We ran SevenNet-l3i5 (machine-learned potential) on monoclinic AgCu3Ni2Sn2 intermetallic in Pm, no. 6 and found that its ΔH_f is -0.03 eV atom⁻¹.
When monoclinic Mg3Zn2Cd3Te8 (magnesium zinc cadmium telluride) in Pm, no. 6 is calculated with DFT (PBEsol) (remark: doubtful: it includes the strain energy of another functional's geometry), the ΔH_f is -0.53 eV atom⁻¹.
When marcasite-type FeSe2 is calculated with DFT (PBE) (remark: doubtful), the V/N is 16.6 Å3/atom. Measurements on it find a volume of 16.61 Å³/atom (diffraction).
When cubic Co2P (cobalt phosphide) in Fm-3m, no. 225 is calculated with DFT-LDA, the electronic DOS in a window of about ±0.2 eV centered on the Fermi energy is 0.511 states/eV per atom, the average band velocity magnitude at E_F is 4.972 10⁵ m/s, the Hill shear modulus is 123.8 GPa, the E_Hill is 321.4 GPa, the single-crystal elastic constant C11 is 490.0 GPa and the single-crystal elastic constant C12 is 153.0 GPa.
We ran MACE-MPA-0 (machine-learned potential) on trigonal MgCdZnSe3 (magnesium cadmium zinc selenide) in P3m1, no. 156 and found that its Hill shear modulus is 26.83 GPa, its E_Hill is 70.58 GPa, its single-crystal elastic constant C11 is 96.85 GPa, its single-crystal elastic constant C12 is 52.11 GPa, its single-crystal elastic constant C13 is 41.72 GPa and its single-crystal elastic constant C33 is 108.3 GPa.
When tetragonal Fe5Co6Pt2Ni intermetallic in P4mm, no. 99 is calculated with optB88-vdW, the calculated band gap is 0.00 eV.
We ran DFT (PBEsol) on a nanosheet of PbSe (lead selenide) (-1.2% biaxial strain in its plane) and found that its EA is 3.22 eV.
When monoclinic CoAuAs2S2 in P21, no. 4 (-3% biaxial strain in the (010) plane) is calculated with DFT (PBE), the electronic DOS in a window of about ±0.4 eV centered on the Fermi energy is 0.491 states/eV per atom, the E_strained − E_unstrained is 19.64 meV atom⁻¹ and the average in-plane normal stress (+ tensile, − compressive) is -6.381 GPa.
We ran DFT (PBE) on trigonal LiPdO6Cl in P312, no. 149 and found that its conduction-band effective mass is 1.57 mₑ.
When Pb2ZrRuO6 in P4/mmm is calculated with DFT-LDA, the magnetization M is 0.13 μB/atom.
We ran DFT-LDA on rhombohedral BeZrCTe in R3m, no. 160 (remark: doubtful: it includes the strain energy of another functional's geometry) and found that its ΔH_f is 0.29 eV atom⁻¹.
When hexagonal diamond (C) is calculated with r2SCAN meta-GGA, the V/N is 5.7 Å3/atom. Experimentally, it has a volume of 5.56 Å³/atom (diffraction).